DFT results

| compound | symmetry | case | functional | remark | result | measured |
|---|---|---|---|---|---|---|
| monoclinic Ba2BiPbS6 (barium bismuth lead sulfide) | C2/m, No. 12 | - | SevenNet-l3i5 (machine-learned potential) | - | lowest optical phonon at the zone centre (negative if imaginary) -40.95 cm⁻¹ | - |
| Mg2Zn3O5 | I-4m2 | -1.5% uniaxial strain along [001] | rigid-ion Morse (force field) | - | energy relative to the unstrained cell 0.303 meV/atom; uniaxial stress, positive in tension -0.519 GPa | - |
| tetragonal Mn2Sb (manganese antimonide) | P4/nmm, No. 129 | alternating spin-up and spin-down (100) planes | DFT (PBEsol) | - | magnetic moment 0.00 μB/atom | Mn2Sb (Cu2Sb (C38) type, P4/nmm): saturation moment per atom 0.624 μB (extrapolated to 0 K, magnetization) |
| ScGaP2O8 | P-4 | -1% biaxial strain in the (001) plane | DFT (PBEsol) | - | electron effective mass 0.70 m_e | - |
| tetragonal SiO2 | I4_1/amd, No. 141 | - | LAK | doubtful: it includes the strain energy of another functional's geometry | energy relative to the I4/mmm structure 255.1 meV/atom | - |
| cubic Na3OCl | Pm-3m, No. 221 | (111) biaxial strain, ε = +1% | DFT (LDA) | - | hole mass (harmonic mean over directions) 1.658 m_e; energy relative to the unstrained cell 0.777 meV/atom; mean in-plane stress, positive in tension 0.728 GPa | - |
| anatase-type ZrO2 | I41/amd | - | TASK | - | calculated smallest direct gap 5.432 eV | ZrO2 (monoclinic, P21/c): smallest direct gap 5.3 eV (electron energy loss spectroscopy) |
| orthorhombic Zn7SSe6 | Imm2, No. 44 | -1.2% [100] uniaxial strain | DFT (PBEsol) | - | longest distance from S to its first shell of neighbours 2.351 Å; mean transverse strain 0.369 % | - |
| monoclinic Gd2W3Si4 (gadolinium tungsten silicide) | P2_1/c, No. 14 | - | PBE+U | - | formation energy -0.48 eV/atom | - |
| MgSn2O5 | Cmcm | - | DFT (r2SCAN) | - | volume 13.0 Å³/atom | - |
| Nb2C | P-3m1 | on the lattice of Sc2C | DFT (PBEsol) | - | density of states within about 0.2 eV of the Fermi level 0.891 states/eV per atom; mean Fermi velocity 2.282 10⁵ m/s; elastic constant C11 58.28 GPa; elastic constant C12 -113.0 GPa; elastic constant C13 -109.5 GPa; elastic constant C33 -93.46 GPa | - |
| orthorhombic SrNiPt intermetallic | Imma, No. 74 | - | SevenNet-0 (machine-learned potential) | - | volume 18.8 Å³/atom | - |
| tetragonal CuInSn intermetallic | I4mm, No. 107 | - | DFT (PBEsol) | - | formation energy 0.08 eV/atom | - |
| Cd2SeTe | P3m1 | - | GW (G0W0 from PBEsol) | - | calculated band gap 0.80 eV | - |
| SrHfTa2O8 | Cm | -1.5% biaxial strain in the (001) plane | DFT (PBE) | - | hole mass (harmonic mean over directions) 2.275 m_e | - |
| orthorhombic RbAuSe (rubidium gold selenide) | Cmcm, No. 63 | (001) biaxial strain, ε = +1.5% | WC+SOC | - | calculated band gap 1.58 eV | - |
| InBAs2 | P3m1 | - | DFT (PBEsol) | - | formation energy 0.28 eV/atom | - |
| body-centered cubic Ta | - | - | LAK | - | density of states within about 0.2 eV of the Fermi level 1.251 states/eV per atom; mean Fermi velocity 5.823 10⁵ m/s | - |
| cubic BaSrTi2O6 (barium strontium titanium oxide) | Fm-3m, No. 225 | - | DFT (PBEsol) | - | calculated band gap 1.74 eV | Ba0.5Sr0.5TiO3 (alloy, Pm-3m): optical gap 3.2 eV (film, spin-coated at 8000 rpm on Si(100), annealed 850 C, reflectance Tauc plot) |
| WS2 | P63/mmc | +3.6% biaxial strain in the (0001) plane, other dimensions held | GFN1-xTB (tight binding) | - | hole mass (harmonic mean over directions) 0.594 m_e; energy relative to the unstrained cell 31.44 meV/atom; mean in-plane stress, positive in tension 7.655 GPa | WS2 (single-layer 2H, P63/mmc): hole mass 0.45 m_e (monolayer, doped, 85 K, ARPES) |
| hexagonal CoCu intermetallic | P-6m2, No. 187 | +1% [11-20] uniaxial strain | MEAM (force field) | - | volume 11.6 Å³/atom | - |
| CuTe2Cl | - | atomically thin sheet | PET-MAD-S 1.6 (machine-learned potential) | without LO-TO splitting | highest zone-center phonon 238 cm-1 | - |
| BiVO4 | P-4m2 | - | SevenNet-0 (machine-learned potential) | doubtful: it relaxed to a cell whose proportions differ from the given one's by over 8%; without LO-TO splitting | highest zone-center phonon 532 cm-1 | BiVO4 (monoclinic scheelite (clinobisvanite), C2/c): highest zone-centre phonon 826 cm⁻¹ (powder, Raman spectroscopy) |
| orthorhombic GeSi2S6 | C222, No. 21 | - | DFT (PBE) | doubtful | electron effective mass 0.27 m_e | - |
| monoclinic CrSn9O20 (chromium tin oxide) | C2/m, No. 12 | - | DFT (r2SCAN) | - | largest spin moment on one atom 2.150 μB | - |
| cubic CoCu2 intermetallic | Fm-3m, No. 225 | - | DFT (r2SCAN) | - | density of states within about 0.2 eV of the Fermi level 0.407 states/eV per atom; mean Fermi velocity 7.017 10⁵ m/s; spin polarisation near the Fermi level -24.31 %; largest spin moment on one atom 1.919 μB | - |
| trigonal Ga2InP3 (gallium indium phosphide) | P3m1, No. 156 | -2.25% (0001) biaxial strain, out-of-plane dimension fixed | optB88-vdW | - | hole mass (harmonic mean over directions) 0.223 m_e | - |
| B2 ScCu | Pm-3m, No. 221 | - | DFT (PBE) | - | volume 17.4 Å³/atom | volume 17.26 Å³/atom (diffraction) |
| orthorhombic NbRuCo intermetallic | Imma, No. 74 | (100) biaxial strain, ε = +2% | DFT (PBEsol) | - | calculated band gap 0.00 eV | - |
| BeZn3O4 | P3m1 | - | DFT (PBEsol) | - | hole mass (harmonic mean over directions) 0.702 m_e | - |
| orthorhombic Ta2MoCN2 | Amm2, No. 38 | - | DFT (LDA) | - | density of states within about 0.2 eV of the Fermi level 0.175 states/eV per atom | - |
| rhombohedral ScGaAl2O6 (scandium gallium aluminum oxide) | R3, No. 146 | - | GW (G0W0 from PBE) | - | calculated band gap 6.64 eV | - |